First-principles data

formula; space group; measured; method; volume [Å³ per atom]
alpha-cristobalite germanium dioxide; -; GeO2 (P42/mnm): volume = 9.20 Å³/atom (diffraction); r2SCAN; 14.7
monoclinic zirconia; -; volume = 11.73 Å³/atom (298 K, diffraction); r2SCAN; 11.8
Sr3NiNb2O9; P-3c1; -; r2SCAN; 12.7
V2O3(SO4)2; C2; V2O3(SO4)2 (P21/c): volume = 13.47 Å³/atom (diffraction); r²SCAN+rVV10; 11.8